{"compound": "monoclinic Sr3Zr3Co2Ni2", "space_group": "Cm, no. 8", "system": "(100) plane strained biaxially by +1%, remaining dimensions unchanged", "method": "DFT-PBEsol", "calculated electronic band gap [eV]": 0.00}
{"compound": "NaLaTi2O6", "space_group": "Fm-3m", "system": "at 1.5 GPa", "method": "DFT-r2SCAN", "calculated electronic band gap [eV]": 2.26}
{"compound": "β-Y2Si2O7", "space_group": "C2/m", "method": "DFT-PBEsol", "calculated electronic band gap [eV]": 4.85}
{"compound": "TaO2F", "space_group": "P4/mmm", "system": "-2.4% uniaxial strain along [001]", "method": "DFT-PBEsol", "calculated electronic band gap [eV]": 1.48, "experimental value": "unstrained TaO2F (Pm-3m): optical gap 4.1 eV (powder, diffuse reflectance)"}
{"compound": "tetragonal Pb2ZrTiO6", "space_group": "P4mm, no. 99", "system": "uniaxial strain ∥ [100]: -0.75%", "method": "DFT-PBEsol", "calculated electronic band gap [eV]": 1.64}
{"compound": "tetragonal RbNaHI", "space_group": "P4mm, no. 99", "system": "uniaxial strain ∥ [001]: +2%", "method": "DFT-PBE", "calculated electronic band gap [eV]": 3.31}
{"compound": "Sn3N4", "space_group": "I-43d", "system": "at 20 GPa", "method": "DFT-PBEsol", "calculated electronic band gap [eV]": 1.18, "experimental value": "Sn3N4 (γ, spinel, Fd-3m) at ambient pressure: band gap 1.55 eV"}
{"compound": "SnSi2Ge3", "space_group": "I-4m2", "system": "+1% biaxial strain in the (001) plane", "method": "DFT-PBEsol", "remark": "doubtful: the gap is so narrow that the bands may be crossed or inverted", "calculated electronic band gap [eV]": 0.10}
{"compound": "MoSi2-type Zr2Pd", "method": "DFT-PBEsol", "calculated electronic band gap [eV]": 0.00}
{"compound": "cubic KNbO3", "space_group": "Pm-3m, no. 221", "system": "-2% equibiaxial strain in (001)", "method": "GW (G0W0 from LDA)", "calculated electronic band gap [eV]": 2.67}
{"compound": "tetragonal CdSn3O4", "space_group": "P4mm, no. 99", "method": "HSE06@PBE", "calculated electronic band gap [eV]": 0.84}
{"compound": "γ-GaSe", "space_group": "R3m", "method": "DFT (LDA)", "calculated electronic band gap [eV]": 0.56, "experimental value": "band gap 2.0 eV"}